Computed values

Calculations on RuSi2 (Fm-3m) with DFT (PBE) yield an electronic density of states near the Fermi level (within about 0.2 eV) of 0.758 states/eV per atom and an average Fermi velocity of 5.621 10⁵ m/s.

Calculations on a sheet of VNbS4 (-2% uniaxial strain along a shortest lattice vector) with DFT (PBE) yield a calculated electronic band gap of 0.00 eV.

Calculations on ordered Sr0.5Ca0.5HfO3 (Cmmm, no. 65) with DFT (PBE) yield a me* of 0.53 m0.

With PBE+D3(BJ), we obtain for cinnabar-type HgSe (+1% isotropic strain within the (0001) plane) a lattice parameter a of 4.327 Å, a lattice constant c of 9.703 Å, a D_calc of 8.853 g/cm3, a mean nearest-neighbour distance of 2.561 Å, a min. Se–1NN distance of 2.561 Å and a largest Se–ligand distance in the first coordination shell of 2.561 Å. In the lab, unstrained HgSe (tiemannite, F-43m) shows a density of 8.26 g/cm³ (given as specific gravity of mineral).

With optB88-vdW, we obtain for Ga2AlN3 (Immm, no. 71) (uniaxial [001] strain of +0.5%) a hole eff. mass (directional harmonic avg.) of 0.593 m0.

Calculations on hcp Co (P63/mmc, no. 194) (+0.8% isotropic strain within the (0001) plane) with PW91 yield a total magnetic moment per atom of 1.54 Bohr magnetons per atom. In the lab, unstrained Co (P63/mmc) shows a saturation moment per atom of 1.7 μB (bulk).

Calculations on ordered Sn0.4Ge0.2Si0.4 (Imm2, no. 44) with DFT (PBEsol) yield an average volume per atom of 25.9 Å³/atom.

Calculations on Sr4ZrSn3O12 (Pmmm, no. 47) (pressurized to 2 GPa) with HSE03 yield a calculated minimum direct energy gap of 3.761 eV.

Calculations on ordered Ga0.25Al0.75N (P-43m, no. 215) with DFT (PBE) yield an average volume per atom of 10.9 Å³/atom.

With DFT (PBEsol), we obtain for Ca2Ni6P5 (I4/mmm, no. 139) (uniaxial [001] strain of -3%) a lattice parameter a of 3.861 Å, a lattice constant c of 22.88 Å, a D_calc of 5.716 g/cm3, a mean nearest-neighbour distance of 2.346 Å, a min. Ca–1NN distance of 2.943 Å and a largest Ca–ligand distance in the first coordination shell of 2.962 Å.

With AM05, we obtain for Al3InP4 (Amm2) (Ima2 order) a calculated electronic band gap of 1.35 eV.

Calculations on HfReS2Te2 (Imm2, no. 44) (-1% isotropic strain within the (001) plane) with DFT (PBE) yield an electronic density of states near the Fermi level (within about 0.4 eV) of 0.458 states/eV per atom, a strain energy per atom of 1.259 meV/atom and a mean in-plane normal stress in the tension-positive convention of -0.876 GPa.

Calculations on Ba2SrTi3O9 (Amm2, no. 38) (+0.8% isotropic strain within the (001) plane) with DFT (PBEsol) yield a strain energy per atom of 1.557 meV/atom and a mean in-plane normal stress in the tension-positive convention of 2.785 GPa.

Calculations on an ultrathin sheet of TaNb2Se6 with DFT (PBEsol) yield a vacuum work function of 5.01 eV.

With PBE+D3(BJ), we obtain for ordered BiOCl0.75Br0.25 (Amm2, no. 38) (-1.5% isotropic strain within the (001) plane) a me* of 0.38 m0.

With DFT (PBEsol), we obtain for ZnSnO3 (R32) (at 7.5 GPa) an ε(0) of 13.1.

With DFT (PBE), we obtain for Hf3NbN4 (R-3m) an electronic density of states near the Fermi level (within about 0.2 eV) of 0.341 states/eV per atom.

With LDA+U, we obtain for SrFe2P4O14 (P-1, no. 2) (spins antiparallel between neighbouring (001) planes) (remark: doubtful: it includes the strain energy of another functional's geometry) a ΔE relative to the FM-initialized calculation of -19.58 meV per Fe atom.

With DFT (PBE), we obtain for Ta2TiNbO8 (Imm2, no. 44) a formation energy from the elements of -2.72 eV per atom.

With r2SCAN meta-GGA, we obtain for wurtzite GaN (P63mc) (-1% biaxial strain in the (0001) plane) an average volume per atom of 11.2 Å³/atom. In the lab, unstrained GaN (P63mc) shows a volume of 11.52 Å³/atom (diffraction).

With HSE03, we obtain for Sn2GeSiO8 (Cmm2) a calculated minimum direct energy gap of 3.059 eV.

With DFT (PBE), we obtain for Lu2Ni3Si5 (Ibam, no. 72) a formation energy from the elements of -0.75 eV per atom.

Calculations on BiFeO3 (R3c, no. 161) with HSE06 hybrid DFT (remark: not the ground state) yield a total magnetic moment per atom of 1.00 Bohr magnetons per atom. Experimentally, BiFeO3 (perovskite) has a saturation moment per atom of 0.01 μB (in a saturating field, 5 K, weak ferromagnetism of canted antiferromagnet, epitaxial film, SQUID magnetometry).

With DFT (PBE), we obtain for ScTlS2 (P63/mmc, no. 194) an ε(0) of 30.5.